First-principles data

## GeBiSbTe4 (space group No. 160), isolated sheet, 1-layer
r²SCAN+rVV10 results
remark: doubtful
ionization potential: 5.35 eV

## MnP-type tungsten phosphide
GGA-PBE results
volume: 14.7 Å³/atom
measured: volume 14.39 Å³/atom (diffraction)